Calculated properties

* CaMgIn intermetallic (P4/nmm), (1 0 0) face, 4.4 Å film: DFT-HSE06 calculated E_g 0.00 eV
* scandium niobium oxide (ScNbO4) (Pnc2): DFT-HSE06 calculated E_g 4.89 eV [measured: ScNbO4 (P2/c): optical gap 4.8 eV (from a fit with excitons, not a Tauc plot, at room temperature, by diffuse reflectance, on a powder)]